Computed values

1. Ge₂Pd (Cmce, orthorhombic): WC mean density of states in a window of roughly ±0.4 eV centred on E_F 0.349 states/eV per atom
2. Co₄Hf₃V (P4/mmm, tetragonal): LDA mean density of states in a window of roughly ±0.2 eV centred on E_F 1.261 states/eV per atom, maximum local spin moment 0.000 Bohr magnetons
3. In3AuAl2Sb6 (Pmm2): BLYP mean density of states in a window of roughly ±0.4 eV centred on E_F 0.369 states/eV per atom
4. Ga₂In₅NSb₆ (R3m, rhombohedral): GGA-PBEsol mean density of states in a window of roughly ±0.4 eV centred on E_F 0.152 states/eV per atom
5. AgH₆MnNa (F-43m, cubic): TASK computed bandgap 1.80 eV
6. Al₆AsP₃Sb₂ (P3m1, trigonal), same cell size and shape as Ga₆P₃AsSb₂: PET-MAD-S 1.6 (machine-learned potential) G_H 37.26 GPa, polycrystalline Young's modulus (Hill) 94.90 GPa, C11 122.1 GPa, C12 44.57 GPa, C13 37.72 GPa, C33 144.8 GPa
7. V5Ir (Cmmm), +3% biaxial strain in the (100) plane, other dimensions held: PET-OMAD-S (machine-learned potential) E(ε) − E(0) 31.64 meV per atom, average of the two in-plane principal stresses (tension taken as positive) 12.11 GPa
8. AgCo₄ (I4/m, tetragonal), -1.5% (001) biaxial strain: GGA-PBEsol magnetic moment 1.31 μB/atom
9. Au₂PtSc (P4/mmm, tetragonal): GGA-PBEsol (remark: without LO-TO splitting) highest optical phonon frequency at Γ 216 cm^-1
10. CrRu₃ (Pm-3m, cubic): MS-PBEl ΔH_f 0.16 eV/atom
11. trirutile-type magnesium ditantalate, -1.5% (001) biaxial strain: HSE electron effective mass m* 1.36 m₀
12. FeGe₂Mn₄N₂V (I422, tetragonal): GGA-PBEsol (remark: doubtful) cell volume per atom 10.6 Å³ per atom
13. rhombohedral BaBiO3 (R-3), -1% uniaxial strain along [0001]: HSE mean ε_trans 0.266 %
14. CoGeSm (P4/nmm, tetragonal), same cell size and shape as SmCoSi: GGA-PBEsol avg. NN distance r_NN 2.537 Å, avg. NN distance at the Ge site (4 neighbors) 2.329 Å
15. LuNbSe₄ (C2/c, monoclinic), +1% (001) biaxial strain: HSE computed bandgap 0.35 eV
16. Al₄C₄Si (P6₃mc, hexagonal), [0001] axis strained uniaxially by +1%: r²SCAN cell volume per atom 11.3 Å³ per atom; vs expt.: unstrained Al4C4Si (P63mc): volume = 11.20 Å³/atom (298 K, diffraction)
17. ordered Sr₀.₂Ca₀.₈Ag (P4/mmm, tetragonal), -1% (001) biaxial strain: r²SCAN a-axis length 3.714 Å, unit cell dimension c 18.58 Å, crystal density 5.102 g/cm³, avg. NN distance r_NN 3.192 Å, shortest Sr–neighbor distance in the first coordination shell 3.366 Å, longest Sr–neighbour distance in the first coordination sphere 3.850 Å
18. Mg2CoSn (P63/mmc): GGA-PBEsol ΔH_f -0.15 eV/atom
19. Al2Sn2O7 (C2/c), on the lattice of Al2Ge2O7: HSE computed E_g (direct) 3.900 eV
20. Ge₂LaPt₂Zr (P-3m1, trigonal): vdW-DF2 mean density of states in a window of roughly ±0.2 eV centred on E_F 0.580 states/eV per atom
21. scandium disilicide (I4/mmm, tetragonal): LDA (VWN) computed bandgap 0.00 eV
22. Au₄Pd₃Sc₂ (C2/m, monoclinic): GGA-PBEsol cell volume per atom 16.4 Å³ per atom
23. NbO₅V (P4/nmm, tetragonal): HSE12 computed bandgap 3.48 eV
24. Hf₂N₂Se (Immm, orthorhombic): r²SCAN threshold energy for strong absorption (10 per micrometer) 3.444 eV, reflectance at 589 nm 24.88 %, real refractive index (589 nm) 2.991, k (589 nm) 0.000, k (193 nm) 1.366